DFT results

formula  space group  system  method  remark  result  expt.
In2Ga3Sb5  C2  -  PBE  -  bulk modulus B 41 GPa  -
WSnO5  No. 6  at 12 GPa  PBE  -  calculated bandgap energy 0.32 eV  -
hexagonal close-packed Rh  -  at 6 GPa  GFN1-xTB (tight binding)  -  lowest zone-center optical phonon frequency (negative if imaginary) 99.55 cm^-1  -
Zn2Cl3Br  No. 156  -  PBE+D4  -  calculated direct band gap 3.211 eV  -
LaReSbBi  No. 139  -  MACE-MPA-0 (machine-learned potential)  -  lowest zone-center optical phonon frequency (negative if imaginary) -85.85 cm^-1  -
TlCsP2S6  No. 44  -  PBEsol  -  length of lattice vector a 7.078 Å; unit-cell parameter b 9.063 Å; lattice parameter c 8.344 Å; density ρ 3.671 g/cc; avg. NN distance r_NN 2.296 Å  -
Al3GaN4  No. 215  -  WC  -  calculated direct band gap 3.333 eV  Al3GaN4 (alloy, P63mc): band gap = 5.2 eV (film, doped, 295 K, photoluminescence)
Fe  No. 139  +0.8% biaxial strain in the (001) plane  EAM (force field)  doubtful: it relaxed to a cell whose proportions differ from the given one's by over 8%  highest zone-center phonon frequency of the computed cell 269.8 cm^-1; E_strain 0.013 meV atom⁻¹; mean in-plane stress σ_∥ (positive = tensile) -0.109 GPa  -
CoAs6Te2  No. 189  -  PET-OMat-S (machine-learned potential)  -  lowest zone-center optical phonon frequency (negative if imaginary) -101.8 cm^-1  -
In3Au2Sb  No. 160  +2% biaxial strain in the (0001) plane  PBEsol  -  average volume per atom 24.3 A^3/atom  -
Sn2ZnNa6  No. 12  -  RPBE  -  calculated bandgap energy 0.00 eV  -
K2NaFeF6  Fm-3m  on the lattice of Rb2NaFeF6  PBE  -  largest atomic spin magnetic moment 4.156 μ_B  -
Ga2Th  No. 191  +0.75% biaxial strain in the (0001) plane  PET-OMat-S (machine-learned potential)  without LO-TO splitting  highest optical phonon frequency at Γ 246 cm^-1  -
ScAuGe  P63mc  +3% biaxial strain in the (11-20) plane  PBEsol  -  average volume per atom 18.8 A^3/atom  unstrained ScAuGe (P63mc): volume = 18.34 Å³/atom (diffraction)
Zn2MgS3  No. 156  -  PBE+D3(BJ)  -  calculated bandgap energy 2.23 eV  -
ZnMgO2  No. 166  -1.2% uniaxial strain along [0001]  PBE+D3  -  electron effective mass m* 0.27 m0  -